DFT results

With r²SCAN, we obtain for hexagonal ordered Mg0.75Zn0.25O in #187 (under 6 GPa) a change in volume of -3.729 %.
With GGA-PBEsol, we obtain for CsNa2Bi in Fm-3m a bulk modulus of 17 GPa.
With GGA-PBEsol, we obtain for orthorhombic TaRuPtNi in #47 a volume of 14 Å³ per atom.
Experimentally, V2O5 (Pmmn) has a band gap of 2.17 eV. With DD-PBE0, we obtain for B-V2O5 a theoretical band gap of 2.4 eV.
Calculations on tetragonal Ca2ZnGa3Al4 in #115 with r²SCAN yield a formation energy of -0.4 eV per atom.
Calculations on triclinic H2InCl5 in #1 with PET-OMAD-S+D3(BJ) (machine-learned potential) yield a volume of 22 Å³ per atom.
In experiments on unstrained FeB (FeB type, Pnma), the saturation moment per atom is 0.56 μB (bulk magnetic measurements). Calculations on FeB in Cmcm (+2.25% shear strain between [100] and [001]) with r²SCAN yield a net magnetic moment of 1.0 μB per atom.
With PBE0-1/3, we obtain for MgCd2ZnS4 in Pm a shear modulus (Hill average) of 22.35 GPa, a Young's modulus (Hill average) of 60.15 GPa, a highest zone-centre vibration of the computed cell of 352.6 cm⁻¹, a Poisson's ratio (Hill average) of 0.345, a longitudinal speed of sound in a polycrystal of 4.882 km/s and a transverse speed of sound in a polycrystal of 2.372 km/s.
Calculations on monoclinic MgHg2Se2Te in #8 with r2SCAN0 yield a theoretical smallest direct gap of 1.602 eV.
Experiment gives SiO2 (P3121) at ambient pressure a transverse speed of sound of 4.09 km/s (295 K, Voigt-Reuss-Hill average of measured elastic constants). Experiment gives SiO2 (low quartz, P3121) at ambient pressure a Poisson's ratio of 0.084 (296 K). Experiment gives SiO2 (quartz, P3121) at ambient pressure a C44 of 57.8 GPa (single crystal), a longitudinal speed of sound of 6.06 km/s and a Debye temperature of 586 K (single crystal). With PET-OMAD-S (machine-learned potential), we obtain for α-quartz SiO2 in P3221 (at 3 GPa) an elastic constant C44 of 54.93 GPa, a Poisson's ratio (Hill average) of 0.173, a longitudinal speed of sound in a polycrystal of 5.972 km/s, a transverse speed of sound in a polycrystal of 3.754 km/s and an elastic Debye temperature of 538.8 K.
Calculations on tetragonal Nb3Ru2Cu in #123 with PET-MAD-S 1.6 (machine-learned potential) (remark: doubtful: the cell is unstable against strain in DFT) yield an elastic constant C11 of 202.0 GPa, an elastic constant C12 of 207.7 GPa, an elastic constant C13 of 172.4 GPa, an elastic constant C33 of 207.3 GPa and an elastic constant C44 of 50.20 GPa.
Calculations on tetragonal PtFe2Pd in #123 with PBEsol+DMFT yield a largest lasting moment of a d shell in the paramagnet of 2.736 μB and a largest instantaneous moment of a d shell of 2.907 μB.
With PET-OMat-S (machine-learned potential), we obtain for trigonal ScGaAl2N4 in #156 (under uniaxial strain of -0.5% in the [0001] direction) an energy relative to the unstrained cell of 0.243 meV/atom and a uniaxial stress, positive in tension of -1.250 GPa.
Experimentally, ZnSiP2 (I-42d) has a static permittivity of 11.2. With GGA-PBEsol, we obtain for chalcopyrite-type ZnSiP2 (remark: doubtful) a static dielectric constant of 12.
Calculations on rhombohedral MoW2N3 in #155 with r2SCAN-L yield a density of states within about 0.2 eV of the Fermi level of 0.535 states/eV per atom.
Calculations on hexagonal MnSi2 in #181 with GGA-PBEsol yield an elastic constant C13 of 140.0 GPa, an elastic constant C33 of 349.6 GPa, an elastic constant C44 of 78.28 GPa, a largest spin moment on one atom of 1.063 μB, a Poisson's ratio (Hill average) of 0.279 and a longitudinal speed of sound in a polycrystal of 8.072 km/s.
With LDA, we obtain for monoclinic MgCdZn2S3Se in #8 a static dielectric constant of 9.
With GGA-PBEsol, we obtain for AgIr2Sn2 in P-3m1 (remark: without LO-TO splitting) a highest zone-center phonon frequency of 189 cm⁻¹.
Experiment gives In (I4/mmm) a volume of 25.49 Å³/atom (diffraction). Calculations on hcp In in #194 with HISS yield a volume of 27 Å³ per atom.
With HSE, we obtain for cubic Hf3TaO in #221 (under uniaxial strain of +1.5% in the [110] direction) a theoretical band gap of 0.0 eV.
With HSEsol, we obtain for corundum-type V2O3 (ε_biax = -2.4% in the (10-10) plane) a net magnetic moment of 0.8 μB per atom.
Calculations on RbScGeBr6 in P312 with DD-RSH-CAM yield a theoretical smallest direct gap of 5.424 eV.
Calculations on BaCuGe3 in I4mm with HSE yield a lowest optical phonon at the zone centre (negative if imaginary) of 97.65 cm⁻¹.
With rVV10, we obtain for Ag2TeBr6 in R-3 a shear modulus (Hill average) of 8.14 GPa, a Young's modulus (Hill average) of 21.70 GPa, an elastic constant C11 of 37.41 GPa, an elastic constant C12 of 19.18 GPa and an elastic constant C13 of 14.81 GPa.